{"formula": "AlGaInP3", "sg": "Cm", "xc": "PET-MAD-S 1.6 (machine-learned potential)", "remark": "without LO-TO splitting", "highest phonon wavenumber at q = 0 (without LO–TO splitting) [cm^-1]": 421}
{"formula": "Mo3Ti3SiGe2", "sg": "P-62m", "xc": "r2SCAN meta-GGA", "volume [Å3/atom]": 15.4}
{"formula": "TaW3Mo2N6", "sg": "P3m1", "case": "-1.6% biaxial strain in the (0001) plane", "xc": "DFT (PBEsol)", "density of states within about 0.4 eV of the Fermi energy [states/eV per atom]": 0.471, "E_strained − E_unstrained [meV atom⁻¹]": 12.05, "mean in-plane stress (negative in compression) [GPa]": -12.04}
{"formula": "NbLiS3", "sg": "R3c", "case": "-4.5% (0001) biaxial strain, out-of-plane dimension fixed", "xc": "r2SCAN+D3(BJ)-ATM", "average electron effective mass [mₑ]": 0.60}
{"formula": "magnesia (MgO)", "sg": "F-43m", "measured": "MgO (Fm-3m): volume 9.35 Å³/atom (300 K, diffraction)", "xc": "DFT (PBE)", "volume [Å3/atom]": 12.2}
{"formula": "orthorhombic tridymite (SiO2)", "sg": "C2221", "case": "+2% biaxial strain in the (001) plane", "xc": "non-SCC DFTB (tight binding)", "E_strained − E_unstrained [meV atom⁻¹]": 2.654, "mean in-plane stress (negative in compression) [GPa]": 1.522}
{"formula": "Ta2HfSi6", "sg": "C222", "xc": "PET-OMat-S (machine-learned potential)", "isotropic shear modulus μ (Hill approximation) [GPa]": 114.1, "isotropic Young's modulus in the Voigt–Reuss–Hill (VRH) scheme [GPa]": 278.6, "ν_VRH": 0.221, "vL (polycrystal) [km/s]": 6.083, "transverse wave speed cT in a polycrystalline solid [km/s]": 3.639, "elastic Debye temperature θD [K]": 484.1}
{"formula": "IrSe2", "sg": "Pa-3", "xc": "PET-OMAD-S (machine-learned potential)", "remark": "without LO-TO splitting", "highest phonon wavenumber at q = 0 (without LO–TO splitting) [cm^-1]": 237}
{"formula": "Sn2Zn3Ag3", "sg": "Pmm2", "xc": "DFT (PBE)", "density of states within about 0.2 eV of the Fermi energy [states/eV per atom]": 0.319}
{"formula": "AgInPBr", "sg": "P2/m", "case": "at 1.5 GPa", "xc": "DFT (PBEsol)", "lattice parameter along the a axis [Å]": 6.819, "lattice constant b [Å]": 3.871, "c [Å]": 9.658, "density [g/cm3]": 6.530, "average nearest-neighbour interatomic distance [Å]": 2.640, "shortest Br–neighbor distance in the first coordination shell [Å]": 2.741}
{"formula": "Cd4S3Te", "sg": "Cm", "xc": "PET-MAD-S 1.6 (machine-learned potential)", "formation enthalpy [eV atom⁻¹]": -0.73}
{"formula": "MoW2Ta2N5", "sg": "C2", "xc": "PET-OMat-S (machine-learned potential)", "bulk modulus B0 [GPa]": 350}
{"formula": "AlGa3P4", "sg": "R3m", "case": "+1.2% (0001) biaxial strain", "xc": "revTPSS", "mh* (harmonic average over directions) [mₑ]": 0.271}
{"formula": "MoWS2Te2", "sg": "Cm", "case": "+1.5% (100) biaxial strain", "xc": "r2SCAN+D3(BJ)", "maximum first-shell W–neighbour separation r_max [Å]": 2.391, "lattice strain perpendicular to the (100) planes [%]": -1.036}
{"formula": "indium(III) fluoride (InF3)", "sg": "R-3c", "case": "at 15 gigapascals", "xc": "PET-MAD-S 1.6 (machine-learned potential)", "lowest optical phonon frequency at Γ (imaginary shown as negative) [cm^-1]": 21.85}
{"formula": "InSc2AlN4", "sg": "P-4m2", "case": "+0.75% biaxial strain in the (001) plane", "xc": "r2SCAN0", "computed lowest direct bandgap [eV]": 3.966}
{"formula": "Fe5Cr4LaGe4", "sg": "I4/mcm", "xc": "DFT (PBE)", "net magnetic moment μ [μB per atom]": 0.43}
{"formula": "HfSSe", "case": "free-standing 2D crystal", "xc": "HSE03", "computed lowest direct bandgap [eV]": 2.229}
{"formula": "Ir3VZr2Si3", "sg": "Amm2", "xc": "PET-OMat-S (machine-learned potential)", "formation enthalpy [eV atom⁻¹]": -0.93}
{"formula": "Ge2Al2Se5", "sg": "P-3m1", "xc": "DFT-LDA", "volume [Å3/atom]": 20.9}
{"formula": "HfZrSi2O8", "sg": "I-4m2", "case": "+3% uniaxial strain along [001], other dimensions held", "xc": "HSE06@PBE", "computed lowest direct bandgap [eV]": 7.058}
{"formula": "Ti2N2O", "sg": "Cmc21", "xc": "DFT-LDA", "remark": "doubtful: it includes the strain energy of another functional's geometry", "formation enthalpy [eV atom⁻¹]": -2.04}
{"formula": "SnZrHf2O8", "sg": "P-4m2", "xc": "DFT (PBEsol)", "formation enthalpy [eV atom⁻¹]": -3.11}
{"formula": "PbHgSeTe", "sg": "R3m", "xc": "DFT (PBEsol)", "density [g/cm3]": 6.872, "average nearest-neighbour interatomic distance [Å]": 2.787, "lattice parameter along the a axis [Å]": 4.640, "c [Å]": 23.89, "mean distance d_avg of the 4 nearest atoms from the Pb site [Å]": 2.987}
{"formula": "MoNbS4", "sg": "Cmmm", "xc": "PET-OMat-S (machine-learned potential)", "formation enthalpy [eV atom⁻¹]": -0.66}
{"formula": "Zn5PbS3Se3", "sg": "Cm", "xc": "r2SCAN meta-GGA", "mean distance d_avg of the 4 nearest atoms from the Zn site [Å]": 2.427}
{"formula": "silicon carbide (SiC)", "sg": "P3m1", "case": "+2.4% (10-10) biaxial strain", "xc": "GFN1-xTB (tight binding)", "E_strained − E_unstrained [meV atom⁻¹]": 17.77, "mean in-plane stress (negative in compression) [GPa]": 10.17}
{"formula": "zinc-blende ZnSe", "sg": "F-43m", "case": "+2% uniaxial strain along [111], other dimensions held", "measured": "unstrained ZnSe (F-43m): band gap 2.69 eV (free-exciton photoluminescence at room temperature)", "xc": "B3PW91", "computed lowest direct bandgap [eV]": 2.404}
{"formula": "alpha-MnS", "sg": "Fm-3m", "case": "at 12 GPa", "xc": "DFT (PBE)", "remark": "not the ground state", "net magnetic moment μ [μB per atom]": 1.91}
{"formula": "La3Si2N3O4", "sg": "Immm", "case": "+0.75% (001) biaxial strain", "xc": "DFT (PBE)", "maximum first-shell Si–neighbour separation r_max [Å]": 1.892, "lattice strain perpendicular to the (001) planes [%]": -0.837}
{"formula": "WHfO5", "sg": "Pmn21", "case": "+0.5% (010) biaxial strain", "xc": "PET-OMat-S (machine-learned potential)", "E_strained − E_unstrained [meV atom⁻¹]": 0.857, "mean in-plane stress (negative in compression) [GPa]": 1.819}
{"formula": "ZnHgSSe", "sg": "P3m1", "case": "+0.8% (0001) biaxial strain", "xc": "DFT-LDA", "E_strained − E_unstrained [meV atom⁻¹]": 0.965, "mean in-plane stress (negative in compression) [GPa]": 0.830}